Task: estimate the DFT-r2SCAN result for SbRh3 (Pm-3m) (remark: without LO-TO splitting).
Answer: highest Γ-point phonon frequency 229 cm^-1

Q: What does DFT-HSE06 give for As1 Fr2 P2 (No. 69)?
A: The cell length a is 9.863 Å, the b lattice parameter is 10.39 Å, the unit-cell edge length c is 15.55 Å, the ρ_calc is 4.859 g/cm³, the average nearest-neighbor distance is 2.823 Å and the average distance between As and its 2 nearest neighbours is 2.273 Å.

Q: What does DFT-PBEsol give for ilmenite-type CuVO3 (No. 148)?
A: The calculated band gap Eg is 0.7 eV.

Q: What does HISS give for Al2 Ga3 N4 P1 (No. 8) (under biaxial strain of +2% in the (010) plane, other dimensions fixed)?
A: The calculated Eg (direct) is 1.726 eV, the E_strained − E_unstrained is 13.14 meV/atom and the average in-plane stress (tensile positive) is 8.295 GPa.

Q: What does DFT-HSE06 give for Ga2 N6 Sc3 Y1 (No. 10)?
A: The calculated Eg (direct) is 1.617 eV.

Q: What does DFT-PBEsol give for Ba2 Ca1 S1 Se3 Sn1 (No. 6)?
A: The largest normal-mode wavenumber at the simulation cell's Brillouin-zone center is 193.1 cm^-1 and the formation energy referenced to the P2/m phases of Ba2CaSnSe4 and Ba2CaSnS4 is 3.405 meV/atom.

Task: estimate the DFT-PBEsol result for Cd1 Hf2 Mg1 O6 (No. 38).
Answer: me* 0.40 mₑ

Q: What does DFT-PBEsol give for potassium magnesium orthovanadate (No. 63)?
A: The hole effective mass (harmonic mean over directions) is 2.049 mₑ.

Q: What does r²SCAN+rVV10 give for Pt5SiP (P4/mmm)?
A: The V/N is 15 Å^3/atom.

Q: What does MACE-MPA-0 (machine-learned potential) give for Co1 Pd1 Sn4 (No. 123)?
A: The bulk modulus B0 is 79 GPa.

Task: estimate the optB88-vdW result for Ag2 Ge1 Sn1 Te4 (No. 42).
Answer: density of states within about 0.2 eV of the Fermi energy 0.185 states/eV per atom

Q: What does mBJ give for Li3 Ta1 Te4 (No. 215)?
A: The calculated Eg (direct) is 2.380 eV.

Experimentally, Sb1 Sr2 (I4/mmm) has a = 5.002, c = 17.405 Å (diffraction).
Q: What does DFT-r2SCAN give for Sb1 Sr2 (No. 139)?
A: The cell length a is 5.056 Å, the unit-cell edge length c is 17.78 Å, the ρ_calc is 4.340 g/cm³, the average nearest-neighbor distance is 3.383 Å and the average distance between Sb and its 9 nearest neighbours is 3.544 Å.

Q: What does DFT-PBEsol give for Cd1 Mg1 O3 Zn1 (No. 160) (remark: doubtful)?
A: The mean clamped-ion dielectric constant is 5.171 and the zero-frequency electronic refractive index (directional average) is 2.274.

Task: estimate the DFT-HSE06 result for Sc3ZnAl2 (P4/mmm) (-1.5% biaxial strain in the (110) plane).
Answer: density of states within about 0.2 eV of the Fermi energy 0.394 states/eV per atom, E_strained − E_unstrained 5.529 meV/atom and average in-plane stress (tensile positive) -3.165 GPa

Task: estimate the r²SCAN+rVV10 result for Br4 F4 Pb1 Sn3 (No. 8).
Answer: V/N 26 Å^3/atom

Task: estimate the optB86b-vdW+U+SOC result for Al3 Cu2 Tb1 (No. 191).
Answer: total magnetic moment per atom 1.0 μB/atom

Q: What does HISS give for As2 Bi1 Cs1 Zn4 (No. 123) (+1% axial strain in the [001] direction) (remark: doubtful)?
A: The calculated band gap Eg is 0.4 eV.

Task: estimate the HISS result for Pb2SnZnS4 (Pm).
Answer: calculated band gap Eg 2.0 eV

Task: estimate the DFT-HSE06 result for Cs3 In2 La1 S6 (No. 8).
Answer: calculated Eg (direct) 2.980 eV and hole effective mass (harmonic mean over directions) 1.464 mₑ

Task: estimate the evGW0@r²SCAN result for In2 S1 Se1 Te1 (No. 11) (in the unit cell of Sb2SSeTe).
Answer: calculated Eg (direct) 1.144 eV

Task: estimate the MS2 result for Ir7Rh (Fm-3m).
Answer: ΔHf 0.0 eV per atom

Task: estimate the r²SCAN+D3(BJ) result for Zr2TiSe4Te2 (C2/m) (remark: without LO-TO splitting).
Answer: highest Γ-point phonon frequency 269 cm^-1

Task: estimate the r²SCAN0 result for Cd2 Se1 Te3 Zn2 (No. 5) (in the unit cell of Zn2Cd2STe3).
Answer: calculated Eg (direct) 2.709 eV

Q: What does DFT-PBEsol give for Bi1 Br6 Cd1 In1 (No. 149)?
A: The hole effective mass (harmonic mean over directions) is 0.619 mₑ, the polycrystalline shear modulus in the Voigt-Reuss-Hill approximation is 5.27 GPa, the polycrystalline Young's modulus (Hill) is 14.26 GPa, the stiffness matrix element C11 is 29.19 GPa, the stiffness matrix element C12 is 17.32 GPa and the stiffness matrix element C13 is 12.44 GPa.

Task: estimate the r²SCAN+D4 result for Al1 Na1 S2 (No. 166).
Answer: me* 0.28 mₑ

Q: What does vdW-DF2 give for Al1 Li1 Se4 Zn2 (No. 121)?
A: The lowest optical phonon frequency at Γ (imaginary shown as negative) is 74.42 cm^-1.

Q: What does DFT (LDA) give for Cu2 Ga1 Ti1 (No. 225)?
A: The density of states within about 0.2 eV of the Fermi energy is 0.392 states/eV per atom and the ⟨vF⟩ is 5.219 10⁵ m/s.

Q: What does SevenNet-0 (machine-learned potential) give for Ge9 Si1 Sn2 (No. 156)?
A: The bulk modulus B0 is 44 GPa.

Task: estimate the rVV10 result for SrSnC (P4/nmm).
Answer: V/N 24 Å^3/atom

Q: What does MACE-MPA-0 (machine-learned potential) give for Hg1 Mg1 S3 Zn1 (No. 8)?
A: The ΔHf is -0.8 eV per atom.

Task: estimate the DFT (LDA) result for Au3VTe4 (P-43m) (remark: doubtful).
Answer: me* 1.22 mₑ